Ta₄V₂C₃ (tantalum vanadium carbide) (P3m1), neutral Taᵢ, pure-element reservoirs, 36-atom supercell; HSE06 (remark: doubtful: it includes the strain energy of another functional's geometry); E_f: 10.71 eV
Ga1 N4 P1 Zn2 (I-4); vdW-DF2; conduction-band effective mass: 0.30 m0
half-Heusler TiPtGe (F-43m), Fe substituting for Ti, 1 in 8; r2SCAN+rVV10; ΔE_sub: 2.85 eV
double perovskite LiLa₂RuO₆; r2SCAN (remark: not the ground state); maximum atom-resolved spin moment: 1.744 μB [lab value: ordered moment 2.2 μB (for Ru, give or take 0.2, by neutron diffraction)]
Cu₄SnSb (copper tin antimonide) (F-43m), Mg_{Sn}, substitution level 1/4; BEEF-vdW; electronic DOS in a window of about ±0.4 eV centered on the Fermi energy: 0.326 states/eV per atom
Nb1 Se1 Si1 (P4/nmm); LDA; electronic DOS in a window of about ±0.4 eV centered on the Fermi energy: 0.438 states/eV per atom
NbSn₂S₆ (niobium tin sulfide) (R-3), neutral Snᵢ, pure-element reservoirs, 36-atom supercell; r2SCAN+D3(BJ); E_f: -0.39 eV
BeSe (beryllium selenide) (P4/nmm); HSE06+D3(BJ); computed largest spacing between adjacent energy levels near the Fermi level: 3.487 eV; computed occupied-unoccupied gap: 3.487 eV [lab value: BeSe (F-43m): band gap 4.0 eV]
Nb₂W₂O₁₁ (niobium tungsten oxide) (R-3m); PET-OMat-S+D3(BJ) (machine-learned potential); minimum optical phonon frequency ω_min at the Γ point (imaginary modes negative): -39.96 cm^-1
HfFeP (Pnma), (100) surface, 15.5 Å film; SevenNet-l3i5 (machine-learned potential); surface formation energy: 1.86 J/m²
Cs2CuMnCl6 (I4/mmm); TM; maximum atom-resolved spin moment: 4.085 μB
ScInGe2O7 (C2), Ca substituting for Sc, 1 in 4; r2SCAN; ΔE_sub: 4.02 eV
In₅SnSe₆ (indium tin selenide) (Cm), intermediate pair configuration; rMS-RPBEl (remark: doubtful: it includes the strain energy of another functional's geometry); pair interaction energy (negative = attractive): -0.109 eV
Ba3 P2 S8 (P-3m1); HSE06; strong-absorption onset (α = 10 μm⁻¹): 4.429 eV; reflectivity R(λ = 589 nm): 15.25 %; refractive index at a wavelength of 589 nm: 2.282; extinction coefficient at 589 nm: 0.000; refractive index at a wavelength of 193 nm: 2.792; extinction coefficient at 193 nm: 1.075
Ti3Se2 (I4/mmm), sheet, 1 layer; LDA (remark: doubtful: it includes the strain energy of another functional's geometry); formation enthalpy: -0.94 eV per atom
MnFe₂PtNi₄ intermetallic (Amm2); PBEsol; electronic DOS in a window of about ±0.4 eV centered on the Fermi energy: 0.974 states/eV per atom; electron spin polarization in an energy window around E_F: -11.87 %; Hill shear modulus: 97.83 GPa; isotropic Young's modulus in the Voigt–Reuss–Hill (VRH) scheme: 253.9 GPa; highest Gamma-point phonon wavenumber of the calculated cell: 293.9 cm^-1; maximum atom-resolved spin moment: 3.067 μB
(010) Pb3 S2 Se1 surface (C2/c), 12.7 Å thin film; LDA; ionization potential: 4.67 eV
CsK₃NiO₄ (cesium potassium nickel oxide) (Cm); optPBE-vdW; electronic DOS in a window of about ±0.4 eV centered on the Fermi energy: 0.650 states/eV per atom; electron spin polarization in an energy window around E_F: -79.07 %; maximum atom-resolved spin moment: 0.827 μB
HfTiSnS₆ (hafnium titanium tin sulfide) (Cm), 2D slab, 1 layer thick; LDA; computed VBM–CBM gap: 0.68 eV
I1 Li1 Ni2 O6 (R3), neutral I_{Li}, simulation box of 40 atoms; LDA+U; maximum atom-resolved spin moment: 1.721 μB
Hf2 S4 Se2 Sn1 (Cm), 2D slab, 2 ML; r2SCAN+D3(BJ); conduction-band effective mass: 0.49 m0
Hf₂CoNi₆ intermetallic (C2/m), (001) surface, 5.9 Å thin film; r2SCAN+rVV10; net spin moment: 0.24 μB/atom
Y₂Rh₃PdGa₄ intermetallic (C222), La_{Y}, substitution level 1/6; PET-OMat-S (machine-learned potential); ΔE_sub: -0.05 eV
(001) Bi2 O2 Se1 surface (C2/c), 8.6 Å thin film; HSE06; computed minimum direct band gap: 2.848 eV